First-principles data

When ordered MgBr0.5Cl1.5 in C2/m, monoclinic is calculated with PBE+D3(BJ), the cell volume per atom is 23.5 Å3/atom.
We ran PBE on Si2CSn in R3m, rhombohedral and found that its cell volume per atom is 18.4 Å3/atom.
We ran rev-vdW-DF2 on ScInSe3 in P3m1, trigonal and found that its cell volume per atom is 26.8 Å3/atom.
We ran PET-OMat-S (machine-learned potential) on CoNiSi in Pnma, orthorhombic and found that its cell volume per atom is 10.8 Å3/atom.
In the lab, YNiSi3 (Amm2) shows a volume of 16.59 Å³/atom (diffraction). When YNiSi3 in Cmmm is calculated with PBEsol, the cell volume per atom is 15.9 Å3/atom.
When ordered In0.5Ga0.5N in P-4m2, tetragonal is calculated with PBE, the cell volume per atom is 13.7 Å3/atom.
We ran LDA on CdNi2O4 in Fd-3m, cubic and found that its cell volume per atom is 10.4 Å3/atom.
We ran PBE on PbSi2Ge3 in I-4m2, tetragonal and found that its cell volume per atom is 25.3 Å3/atom.
When K2La2Zr3SnO12 in I4mm is calculated with SevenNet-0 (machine-learned potential), the cell volume per atom is 14.4 Å3/atom.
We ran PBE on ordered Sn0.5Ge0.5O2 in Pmn2_1, orthorhombic and found that its cell volume per atom is 11.1 Å3/atom.
When zinc blende Si0.5Ge0.5 is calculated with LDA, the cell volume per atom is 20.6 Å3/atom.
When ordered Ta0.5Nb0.5Bi in Imm2, orthorhombic is calculated with PBE, the cell volume per atom is 23.2 Å3/atom.
We ran PET-OMAD-S (machine-learned potential) on In3GaSc2N6 in Cm and found that its cell volume per atom is 14.3 Å3/atom.
We ran PBEsol on Au2Cu2InSn3 in P3m1, trigonal and found that its cell volume per atom is 20.1 Å3/atom.
We ran MACE-MPA-0 (machine-learned potential) on Zr3NbW2N6 in Cm, monoclinic and found that its cell volume per atom is 11.6 Å3/atom.
We ran vdW-DF2 on Li3AgH4F8 in R-3m, rhombohedral and found that its cell volume per atom is 10.7 Å3/atom.